Simulation summary

At the PBE level, rocksalt barium sulfide [Fm$\bar{3}$m] (pressurized to 2 GPa) shows a computed minimum direct band gap of 2.412 eV. Measurements on BaS (NaCl structure, Fm-3m) at ambient pressure find a smallest direct gap of 3.94 eV (2 K, at X).

At the GW (G0W0@PBE) level, low cristobalite (silica) shows a computed minimum direct band gap of 8.707 eV. Experiment gives SiO2 (P42/mnm) an optical gap of 8.75 eV (single crystal, 290 K, optical absorption threshold).